Calculations on marcasite-type RuSb2 with revPBE+D3 yield a speed of sound for longitudinal waves of 5.20 km s⁻¹, a transverse sound velocity of 3.06 km s⁻¹ and a θD of 363 K. When it is measured, the Debye temperature is 359 K (single crystal, calorimetric, specific heat).
With LDA, we obtain for rhombohedral Bi (R-3m) a speed of sound for longitudinal waves of 2.60 km s⁻¹, a transverse sound velocity of 1.38 km s⁻¹ and a θD of 138 K. When it is measured, the longitudinal speed of sound is 2.18 km/s (plate (bulk) velocity), the transverse speed of sound is 1140 m/s (α-As type) and the Debye temperature is 119 K (low-temperature value).
Calculations on hcp Tc with PBE+D3 yield a speed of sound for longitudinal waves of 6.69 km s⁻¹, a transverse sound velocity of 3.59 km s⁻¹ and a θD of 494 K. Experiment gives it a longitudinal speed of sound of 6220 m/s (hcp, polycrystal, 298 K), a transverse speed of sound of 3270 m/s (hcp, polycrystal, 298 K) and a Debye temperature of 411 K (A3).
Calculations on rock-salt YS (Fm-3m) with vdW-DF-cx yield a speed of sound for longitudinal waves of 5.83 km s⁻¹, a transverse sound velocity of 3.11 km s⁻¹ and a θD of 350 K. In experiments on it, the longitudinal speed of sound is 5.794 km/s (single crystal, isotropic average of ultrasonic single-crystal elastic constants), the transverse speed of sound is 3.181 km/s (single crystal, isotropic average of ultrasonic single-crystal elastic constants) and the Debye temperature is 370 K (from elastic constants, calculated from measured sound velocities, sound velocity).
With MS2, we obtain for YNiGe3 (Cmmm) a speed of sound for longitudinal waves of 5.43 km s⁻¹, a transverse sound velocity of 3.23 km s⁻¹ and a θD of 408 K. Experiment gives it a Debye temperature of 236 K (from the heat capacity, on a single crystal).
Calculations on fluorite-type PbF2 with AM05 yield a speed of sound for longitudinal waves of 3.63 km s⁻¹, a transverse sound velocity of 1.74 km s⁻¹ and a θD of 225 K. Measurements on it find a longitudinal speed of sound of 3.431 km/s (fluorite, 300 K, Hill average of single-crystal elastic constants, ultrasonic pulse), a transverse speed of sound of 1.72 km/s (fluorite, polycrystal) and a Debye temperature of 230 K (fluorite, low-temperature limit).
With LDA, we obtain for K2NiF4-type Sr2RuO4 a speed of sound for longitudinal waves of 6.52 km s⁻¹, a transverse sound velocity of 3.44 km s⁻¹ and a θD of 485 K. In the lab, it shows a Debye temperature of 417 K (polycrystal, calorimetric, low-temperature limit, fit 4-12 K, relaxation calorimetry).
With vdW-DF2, we obtain for YbIn3 (Pm-3m) a speed of sound for longitudinal waves of 2.39 km s⁻¹, a transverse sound velocity of 1.28 km s⁻¹ and a θD of 138 K.
With r2SCAN+rVV10, we obtain for rock-salt EuS a speed of sound for longitudinal waves of 4.31 km s⁻¹, a transverse sound velocity of 2.63 km s⁻¹ and a θD of 291 K. Experiment gives EuS (Fm-3m) a Debye temperature of 276 K (NaCl type, from elastic constants).
Calculations on C16 Zr2Ni (I4/mcm) with r²SCAN yield a speed of sound for longitudinal waves of 4.48 km s⁻¹, a transverse sound velocity of 1.55 km s⁻¹ and a θD of 189 K. Experiment gives Zr2Ni (I4/mcm) a longitudinal speed of sound of 4.3 km/s (tetragonal CuAl2-type, 300 K, ultrasonic sound velocity), a transverse speed of sound of 1.801 km/s (tetragonal CuAl2-type, 300 K, ultrasonic sound velocity) and a Debye temperature of 228 K (polycrystal, 295 K, from elastic constants, from measured room-temperature speeds of sound).
With SCAN, we obtain for β-Mg2Si a speed of sound for longitudinal waves of 7.99 km s⁻¹, a transverse sound velocity of 5.08 km s⁻¹ and a θD of 603 K. When it is measured, the Debye temperature is 578 K (from elastic constants, from measured elastic constants).
With vdW-DF3-opt2, we obtain for marcasite CrSb2 a speed of sound for longitudinal waves of 4.40 km s⁻¹, a transverse sound velocity of 2.60 km s⁻¹ and a θD of 301 K. Measurements on it find a Debye temperature of 290 K (marcasite/loellingite type, 90 K, calorimetric, maximum of the temperature-dependent Debye temperature).
With r2SCAN+D3, we obtain for corundum-type V2O3 a speed of sound for longitudinal waves of 8.09 km s⁻¹, a transverse sound velocity of 4.27 km s⁻¹ and a θD of 662 K. In experiments on it, the longitudinal speed of sound is 7.517 km/s (α-Al2O3 type (trigonal), single crystal, 273 K, Hill average, ultrasonic pulse), the transverse speed of sound is 4.058 km/s (α-Al2O3 type (trigonal), single crystal, 273 K, Hill average, ultrasonic pulse) and the Debye temperature is 621.3 K (α-Al2O3 type (trigonal), single crystal, 273 K, from elastic constants, from Hill average moduli, ultrasonic pulse).
With revPBE, we obtain for BiCuOSe (P4/nmm) a speed of sound for longitudinal waves of 3.52 km s⁻¹, a transverse sound velocity of 1.76 km s⁻¹ and a θD of 220 K. As measured, it has a longitudinal speed of sound of 3290 m/s, a transverse speed of sound of 1.9 km/s (polycrystal, 295 K, ultrasonic pulse-echo) and a Debye temperature of 243 K (from elastic constants).
Calculations on monoclinic Cu2GeS3 with r²SCAN yield a speed of sound for longitudinal waves of 5.41 km s⁻¹, a transverse sound velocity of 2.87 km s⁻¹ and a θD of 359 K. In experiments on it, the longitudinal speed of sound is 5.66 km/s (298 K, ultrasonic) and the Debye temperature is 254 K (300 K).
With LAK, we obtain for ZnO a speed of sound for longitudinal waves of 6.13 km s⁻¹, a transverse sound velocity of 2.84 km s⁻¹ and a θD of 412 K. In experiments on it, the longitudinal speed of sound is 6.4 km/s (zincite), the transverse speed of sound is 2945 m/s, or 2.945 km/s (single crystal, thickness shear mode) and the Debye temperature is 415.8 K (wurtzite, single crystal, 293 K, from elastic constants, ultrasonic pulse).
Calculations on FeGa3 (P4_2/mnm) with LAK yield a speed of sound for longitudinal waves of 5.57 km s⁻¹, a transverse sound velocity of 3.38 km s⁻¹ and a θD of 437 K. Experiment gives it a Debye temperature of 382 K (single crystal, calorimetric, T^3 term of heat capacity below 3 K).
With BLYP, we obtain for CsOs2O6 (Fd-3m) a speed of sound for longitudinal waves of 5.65 km s⁻¹, a transverse sound velocity of 3.31 km s⁻¹ and a θD of 438 K. Measurements on it find a Debye temperature of 232 K (β-pyrochlore).
With vdW-DF3-opt2, we obtain for NaAlGe (P4/nmm) a speed of sound for longitudinal waves of 4.61 km s⁻¹, a transverse sound velocity of 2.63 km s⁻¹ and a θD of 314 K.
With PBE, we obtain for FeTe2O5Br (P2_1/c) a speed of sound for longitudinal waves of 3.04 km s⁻¹, a transverse sound velocity of 1.69 km s⁻¹ and a θD of 206 K.
With PBEsol, we obtain for InSb a speed of sound for longitudinal waves of 3.53 km s⁻¹, a transverse sound velocity of 1.92 km s⁻¹ and a θD of 194 K. Experiment gives InSb (F-43m) a longitudinal speed of sound of 3.59 km/s (293 K), a transverse speed of sound of 1.91 km/s (293 K) and a Debye temperature of 208 K (from elastic constants).
With PBE+D3, we obtain for W a speed of sound for longitudinal waves of 5.26 km s⁻¹, a transverse sound velocity of 2.89 km s⁻¹ and a θD of 382 K. In experiments on W (Im-3m), the longitudinal speed of sound is 5221 m/s (293 K), the transverse speed of sound is 2.89 km/s (ultrasonic) and the Debye temperature is 315 K (average value).
Calculations on Al with revTPSS yield a speed of sound for longitudinal waves of 6.99 km s⁻¹, a transverse sound velocity of 3.62 km s⁻¹ and a θD of 478 K. When it is measured, the longitudinal speed of sound is 6420 m/s (298 K, rolled), the transverse speed of sound is 3.04 km/s (298 K) and the Debye temperature is 375 K.
With revPBE+D3, we obtain for hcp Re (P6_3/mmc) a speed of sound for longitudinal waves of 5.53 km s⁻¹, a transverse sound velocity of 3.02 km s⁻¹ and a θD of 410 K. In experiments on Re (P63/mmc), the longitudinal speed of sound is 5.3 km/s, the transverse speed of sound is 2.89 km/s (polycrystal) and the Debye temperature is 415 K (hcp).
With vdW-DF3-opt2, we obtain for LiCa3OsO6 (R-3c) a speed of sound for longitudinal waves of 6.04 km s⁻¹, a transverse sound velocity of 3.40 km s⁻¹ and a θD of 491 K.
With r2SCAN+D3, we obtain for alpha-CsCl (Pm-3m) a speed of sound for longitudinal waves of 2.97 km s⁻¹, a transverse sound velocity of 1.72 km s⁻¹ and a θD of 174 K. Measurements on CsCl (Pm-3m) find a longitudinal speed of sound of 2.82 km/s (CsCl type, 286 K, Hill average from single-crystal constants, ultrasonic pulse), a transverse speed of sound of 1.586 km/s (CsCl type, 298 K, Hill average from single-crystal constants, ultrasonic pulse) and a Debye temperature of 174 K (CsCl type, calorimetric).
With PBE, we obtain for orthopyroxene MnGeO3 a speed of sound for longitudinal waves of 5.06 km s⁻¹, a transverse sound velocity of 2.75 km s⁻¹ and a θD of 390 K. Experiment gives it a Debye temperature of 230 K (orthopyroxene (enstatite type), calorimetric, from heat capacity between 15.6 and 29 K). Experiment gives MnGeO3 (ilmenite structure, R-3) a longitudinal speed of sound of 6.96 km/s (polycrystal) and a transverse speed of sound of 3.61 km/s (polycrystal).
Calculations on C-type Y2O3 with BLYP yield a speed of sound for longitudinal waves of 6.68 km s⁻¹, a transverse sound velocity of 3.60 km s⁻¹ and a θD of 479 K. When Y2O3 (Ia-3) is measured, the longitudinal speed of sound is 6.66 km/s (cubic, polycrystal, 298 K, resonance), the transverse speed of sound is 3.712 km/s (polycrystal, 99.7% dense, ultrasonic) and the Debye temperature is 465 K (cubic, single crystal).
Calculations on Ca2CuO3 (Immm) with revPBE+D3 yield a speed of sound for longitudinal waves of 6.92 km s⁻¹, a transverse sound velocity of 3.96 km s⁻¹ and a θD of 555 K. In experiments on it, the Debye temperature is 513 K (polycrystal, calorimetric, heat capacity fit).
Calculations on α-Al2O3 with vdW-DF3-opt2 yield a speed of sound for longitudinal waves of 10.7 km s⁻¹, a transverse sound velocity of 6.27 km s⁻¹ and a θD of 1007 K. In experiments on it, the longitudinal speed of sound is 11.1 km/s (sapphire, single crystal), the transverse speed of sound is 6.4 km/s (300 K, isotropic average from single-crystal moduli) and the Debye temperature is 990 K (sapphire, 298 K).
With vdW-DF2, we obtain for NdAlGe (I4_1md) a speed of sound for longitudinal waves of 4.32 km s⁻¹, a transverse sound velocity of 2.48 km s⁻¹ and a θD of 282 K.
With OFR2, we obtain for zinc-blende HgSe (F-43m) a speed of sound for longitudinal waves of 2.92 km s⁻¹, a transverse sound velocity of 1.27 km s⁻¹ and a θD of 137 K. Experiment gives it a Debye temperature of 152 K (zinc blende, from elastic constants).